## InScO2Se (P2/m, monoclinic)
MACE-MPA-0 (machine-learned potential) results
volume: 17.5 Å³/atom

## ordered GeS0.8Se1.2 (P-3m1, trigonal), under biaxial strain of +3.6% in the (0001) plane
vdW-DF-C09 results
volume: 21.1 Å³/atom

## SnCdSTe (R3m, rhombohedral)
DFT (PBEsol) results
volume: 25.0 Å³/atom

## ordered Sr0.5Ca0.5NbO3 (Fm-3m, cubic)
DFT (PBEsol) results
volume: 12.8 Å³/atom

## ordered SnS0.5Se1.5 (P3m1, trigonal)
r2SCAN+D3(BJ) results
volume: 24.4 Å³/atom

## NiAs-type NiTe (P63/mmc, hexagonal)
PW91 results
volume: 18.5 Å³/atom
experimental value: volume 18.15 Å³/atom (diffraction)

## ordered Ti1.5Hf1.5AlC2 (P-3m1, trigonal)
DFT (PBEsol) results
volume: 13.8 Å³/atom

## cubic GeTe (Fm-3m)
revPBE results
volume: 28.7 Å³/atom
experimental value: volume 27.16 Å³/atom (diffraction)

## ordered Mo0.5W0.5O3 (P4mm, tetragonal)
DFT (PBE) results
volume: 14.4 Å³/atom

## Ti5HfSi6 (Pmmm, orthorhombic), pressure: 10 GPa
PET-MAD-S 1.6 (machine-learned potential) results
volume: 13.9 Å³/atom

## CdI2-type MgI2, under biaxial strain of -0.8% in the (0001) plane
r2SCAN+rVV10 results
volume: 33.9 Å³/atom
experimental value: unstrained MgI2 (P-3m1): volume 34.18 Å³/atom (150 K, diffraction)

## CdHgS2 (Cm), -0.5% uniaxial strain along [100]
PET-MAD-S 1.6 (machine-learned potential) results
volume: 25.8 Å³/atom

## GeVCSn (Pmm2, orthorhombic)
DFT (PBEsol) results
volume: 18.6 Å³/atom

## ordered MoS0.25Se0.25Te1.5 (P3m1, trigonal), under biaxial strain of +1.6% in the (0001) plane
DFT (LDA) results
volume: 22.7 Å³/atom

## ZnCdNI (R3m, rhombohedral)
PET-OMat-S (machine-learned potential) results
volume: 19.5 Å³/atom

## L12 Co3Nb (Pm-3m, cubic), under biaxial strain of -1% in the (001) plane
DFT (PBE) results
volume: 11.8 Å³/atom

## ordered Si2.5Ge0.5C2 (P3m1, trigonal)
DFT (PBEsol) results
volume: 12.3 Å³/atom

## AlPtCoTi (P4mm, tetragonal)
DFT (PBEsol) results
volume: 13.6 Å³/atom

## Zr5HfN6 (Cm, monoclinic), under biaxial strain of -0.8% in the (001) plane
DFT (PBEsol) results
volume: 11.6 Å³/atom

## rock-salt RbBr
MACE-MPA-0+D3(BJ) (machine-learned potential) results
volume: 40.4 Å³/atom
experimental value: volume 40.65 Å³/atom (diffraction)

## BaSrTi2O6 (Fm-3m)
PET-OMAD-S (machine-learned potential) results
remark: doubtful: the cells may differ in a second way, such as a distortion that only some of them made, so their differences needn't come from the stated change
volume: 12.2 Å³/atom

## ordered Sn0.5Si0.5O2 (Pc, monoclinic)
DFT (PBEsol) results
volume: 15.1 Å³/atom

## CoPd4Ga (Pnma)
DFT (PBE) results
volume: 14.7 Å³/atom

## W2MoSi6 (C222), -2.4% biaxial strain in the (100) plane
DFT (r2SCAN) results
volume: 12.8 Å³/atom